{"formula": "RhYB2O6", "sg": "P-1", "xc": "r2SCAN", "formation energy [eV atom⁻¹]": -2.5}
{"formula": "IrBi6O12", "sg": "P-1", "xc": "HSE06", "computed direct gap Eg^dir [eV]": 1.53}
{"formula": "ZrLuO3F", "sg": "P21", "xc": "AFQMC on the volume (against r2SCAN)", "ΔV/V (AFQMC − DFT) [%]": 0.7}
{"formula": "VYLiO4", "sg": "Pnma", "xc": "the RPA on the spins' coupling (on r2SCAN+U's orbitals)", "remark": "too small to rank the orders", "E_AFM − EFM (RPA) [meV per magnetic atom]": -1}
{"formula": "GaScO2", "sg": "P21/c", "xc": "r2SCAN", "volume [Å³/atom]": 13}
{"formula": "VMgO3", "sg": "Imma", "case": "double counting: following, bands: r2scan, kelvin: 600", "xc": "r2SCAN+DMFT at 600 K with no U on the anions, paramagnetic", "PM-state E_gap (DMFT) [eV]": 1.2, "largest persistent on-site moment along one axis in the paramagnetic DMFT solution [μ_B]": 1.01, "maximum root-mean-square z component of the instantaneous local moment in DMFT [μ_B]": 1.65}
{"formula": "In2B", "sg": "Immm", "xc": "r2SCAN", "net spin moment [μB per atom]": 0.0}
{"formula": "NbP2", "sg": "C2/m", "xc": "r2SCAN", "volume [Å³/atom]": 16}
{"formula": "Cu4BiO3", "sg": "Cc", "xc": "r2SCAN+rVV10", "formation energy [eV atom⁻¹]": -0.7}
{"formula": "Ni2Cu3Li3O8", "sg": "R-3m", "case": "start: HSE06", "xc": "DFT (HSE06)", "Eg (HSE06 starting point for G₀W₀) [eV]": 1.85}
{"formula": "Ir2TiBa4O12", "sg": "R-3m", "xc": "PBE0", "remark": "the magnetic order is undecided", "net spin moment [μB per atom]": 0.0}
{"formula": "diiron triselenide (Fe2Se3)", "sg": "C2/c", "xc": "r2SCAN", "shear elastic modulus [GPa]": 12, "E-modulus [GPa]": 30}
{"formula": "NiTiP", "sg": "Pnma", "xc": "r2SCAN", "phonon-limited resistivity at 300 K along the most conductive direction (r2SCAN) [μΩ cm]": 61.58, "r2SCAN electrical resistivity anisotropy ratio (max/min)": 1.95, "ρph(77 K) from Ziman's formula with r2SCAN [μΩ cm]": 9.08, "r2SCAN phonon-limited TCR at 300 K [% per K]": 0.391, "τ_Drude (300 K, r2SCAN) [fs]": 11.9, "r2SCAN plasma frequency [eV]": 2.20}
{"formula": "CrSeI", "sg": "P3m1", "xc": "r2SCAN+rVV10", "formation energy [eV atom⁻¹]": -0.7}
{"formula": "V7O12", "sg": "R3c", "xc": "r2SCAN+U", "formation energy [eV atom⁻¹]": -2.4}
{"formula": "boron monoxide (BO)", "sg": "Pnnm", "xc": "r2SCAN+rVV10", "shear elastic modulus [GPa]": 37, "E-modulus [GPa]": 93}
{"formula": "fluorite-type PtAl2", "sg": "Fm-3m", "lab value": "formation enthalpy = -252 kJ/mol (quoted from the de Boer and Pretorius compilations)", "xc": "r2SCAN", "formation energy [eV atom⁻¹]": -1.0}
{"formula": "SrNdMnRuO6", "sg": "P21", "xc": "r2SCAN+U", "volume [Å³/atom]": 12}
{"formula": "BiAuO5S", "sg": "P-1", "xc": "r2SCAN+rVV10", "formation energy [eV atom⁻¹]": -1.2}
{"formula": "Ni3MoAs3", "sg": "Pmmn", "xc": "r2SCAN+rVV10", "remark": "the magnetic order is undecided", "net spin moment [μB per atom]": 0.0}
{"formula": "In2Co2Si3", "sg": "P-3m1", "xc": "r2SCAN", "volume [Å³/atom]": 16}
{"formula": "AgCo2Zr", "sg": "P3", "xc": "r2SCAN", "remark": "the magnetic order is undecided", "largest site-resolved magnetic moment [μ_B]": 1.67, "magnetic polarization J [T]": 0.19, "unsigned degree of spin polarisation at EF [%]": 9, "energy by which FM order is favored over the best competing order [meV per magnetic atom]": -6}
{"formula": "NbMn2Si", "sg": "Fm-3m", "case": "double counting: fixed, bands: pbesol, kelvin: 600", "xc": "PBEsol+DMFT at 600 K with a fixed double counting, paramagnetic", "PM-state E_gap (DMFT) [eV]": 0.0, "m*/m_band (DMFT)": 1.52, "γ_DMFT per f.u. [mJ/(mol K²)]": 17.6, "largest persistent on-site moment along one axis in the paramagnetic DMFT solution [μ_B]": 0.48, "maximum root-mean-square z component of the instantaneous local moment in DMFT [μ_B]": 1.91}
{"formula": "Al4RhYLaSi2", "sg": "I4mm", "xc": "the RPA on formation and cohesion (on r2SCAN's orbitals)", "formation energy from exact exchange plus RPA correlation (EXX+RPA) [eV atom⁻¹]": -0.74}